First-principles data

Formula & Symmetry & Case & Functional & Remark & Result & measured \\
\hline
Sr2PtPd3 & R-3m & +1.6% biaxial strain in the (10-10) plane, other dimensions held & PET-MAD-S 1.6 (machine-learned potential) & - & minimum optical phonon frequency ω_min at the Γ point (imaginary modes negative) 78.25 cm-1 & - \\
ordered Sn0.25Ge0.25Si0.5O2 & Cmm2, #35 & - & DFT-HSE06 & - & volume per atom 9.1 A^3/atom & - \\
ZrPtCoAl & F-43m & - & vdW-DF2 & not the ground state & electronic density of states near the Fermi level (within about 0.2 eV) 0.672 states/eV per atom; average vF 2.840 10⁵ m/s; spin polarisation near the Fermi level -12.03 %; largest local spin magnetic moment μ_spin 1.386 μB & - \\
Pd7Zn intermetallic & I4/mmm, #139 & - & DFT-r2SCAN & - & volume per atom 14.7 A^3/atom & - \\
Cd2 Mg1 Pb1 S1 Se3 & Pm, #6 & - & DFT-r2SCAN & - & formation enthalpy -0.85 eV/atom & - \\
TiCo2Ga intermetallic & I4/mmm, #139 & - & MACE-MPA-0 (machine-learned potential) & - & volume per atom 12.3 A^3/atom & TiCo2Ga (Fm-3m): volume = 12.50 Å³/atom (diffraction) \\
CsAg2I3 (cesium silver iodide) & Immm, #71 & - & WC & - & theoretical minimum direct band gap 2.172 eV & - \\
Ca2C (calcium carbide) & Fm-3m, #225 & - & DFT-PBEsol & - & theoretical band-gap energy 0.16 eV & - \\
Sc3GaPb intermetallic & Pm-3m, #221 & - & DFT-PBEsol & - & ρ 5.468 g/cc; average nearest-neighbor distance 2.708 Å; cell length a 5.001 Å; mean Ga-site bond distance (CN = 6) 2.500 Å & - \\
ordered La3As1.5P0.5 & Cm, #8 & uniaxial [100] strain of +1.5% & DFT-PBEsol & - & electronic density of states near the Fermi level (within about 0.2 eV) 0.899 states/eV per atom; strain energy per atom 0.966 meV atom⁻¹; longitudinal stress in uniaxial tension (+) or compression (−) 0.587 GPa & - \\
PbSi2 (lead silicide) & P2/m, #10 & - & DFT (LDA) & - & electronic density of states near the Fermi level (within about 0.4 eV) 0.191 states/eV per atom & - \\
ZnSc3Ru2 intermetallic & P4/mmm, #123 & - & AM05 & - & volume per atom 16.7 A^3/atom & - \\